Computed values

formula & space group & system & experiment & functional & remark & result \\
\hline
NaYIrO4 & No. 62 & - & - & r2SCAN & - & largest atomic moment 0.50 μB; magnetisation 0.00 T; lead of parallel spins over the best other order -6 meV per magnetic atom \\
ilmenite-type CdGeO3 & - & - & CdGeO3 (diopside type, C2/c): density 5.7 g/cm³ (direct density measurement) & r2SCAN+U & - & density 6.84 g/cm³; energy above competing phases 12 meV/atom \\
orthorhombic-I HfO2 & Pbca & - & HfO2 (P21/c): shear modulus 109.2 GPa (powder, sonic resonance at room temperature); HfO2 (monoclinic, P21/c): Young's modulus 246 GPa (ceramic, 298 K) & r2SCAN & - & shear modulus 124 GPa; Young's modulus 317 GPa \\
Cu6MnWSe8 & F-43m & - & - & r2SCAN+rVV10 & - & bulk modulus 42 GPa \\
1T-NbTe2 & - & - & NbTe2 (C2/m): volume 26.20 Å³/atom (diffraction) & rev-vdW-DF2 & - & volume 26 Å³/atom \\
BaSrMgTeO6 & F-43m & - & - & the study of doping limits (r2SCAN, against HSE06's band edges) & - & p-type doping limit above the valence-band top 0.77 eV \\
Al2SeO6 & No. 136 & - & - & r2SCAN+rVV10 & - & volume 9 Å³/atom \\
PbCd2Cl6 & No. 162 & - & - & r2SCAN+rVV10 & - & density 4.42 g/cm³; energy above competing phases 25 meV/atom; cohesive energy 2.93 eV/atom \\
Cu3ScSe3 & No. 148 & - & - & an optimally tuned hybrid (PBE-based) & - & tuned share of exact exchange at short range 24.5 %; spread of the Wannier function that it's tuned on 3.48 Å² \\
Ba2TeBr2 & No. 164 & - & - & r2SCAN & - & density 4.59 g/cm³; energy above competing phases 20 meV/atom; cohesive energy 4.16 eV/atom \\
Zr3SiC (010) & No. 63 & slab: large & - & r2SCAN & - & adsorption energy of H by r2SCAN -1.06 eV \\
Ca2Ga3 & No. 71 & - & - & r2SCAN & - & shear modulus 31 GPa; Young's modulus 76 GPa \\
Ti16Al48B & No. 225 & non-spin-polarized & - & r2SCAN & - & calculated band gap 0.0 eV \\
La12Ni6Cd & No. 204 & - & - & r2SCAN & - & volume 28 Å³/atom \\
K2PbO3 & No. 193 & - & - & r2SCAN & - & calculated band gap 1.7 eV \\
PbCN2 & R-3m & - & PbCN2 (Pna21): volume 15.75 Å³/atom (diffraction) & r2SCAN+rVV10 & - & volume 17 Å³/atom \\
pyrochlore La2Zr2O7 (211) & - & - & - & r2SCAN+rVV10 & a learned potential puts a cut that couldn't be used 0.40 J/m² lower & semilocal electron affinity 1.20 eV; semilocal ionisation energy 5.71 eV \\
ordered Mg0.5Zn0.5S & No. 33 & carriers: holes & - & HSE06 & - & hole mass in HSE06, in the lightest direction 1.44 mₑ; hole mass in HSE06, in the heaviest direction 1.71 mₑ; assured density-of-states mass of the holes in HSE06 2.02 mₑ; complexity factor of the holes in HSE06 1.4; assured complexity factor of the holes in HSE06 1.4; least vertical distance from the holes' band to the next, near its edge, in HSE06 0.00 eV \\
L12 MnPt3 & Pm-3m & - & - & r2SCAN & - & density 17.79 g/cm³; energy above competing phases -40 meV/atom; cohesive energy 5.56 eV/atom; states at Fermi level 0.72 per eV per atom \\
HfGaGe & No. 63 & - & - & r2SCAN & - & bulk modulus 118 GPa \\
Na4Ti5O12 & No. 147 & - & - & r2SCAN+rVV10 & - & net moment 0.0 μB/atom \\
InAsS3 & No. 36 & Li interstitial & - & the study of a defect (r2SCAN+rVV10, against HSE06's band edges) & - & defect's formation energy in mid-gap, under the growth that favours it 0.76 eV; interstitial's formation energy in mid-gap, from its element -1.95 eV \\
(NSF3)15(PSF3) & No. 8 & - & - & HSE06+D3 & - & density 2.15 g/cm³; energy above competing phases 545 meV/atom \\
Hf5Si3N & P63/mcm & (11-22) surface & - & the study of adsorption in BEEF-vdW (on RPBE's structures) & - & spread of the adsorption energy of H over BEEF-vdW's ensemble 0.07 eV \\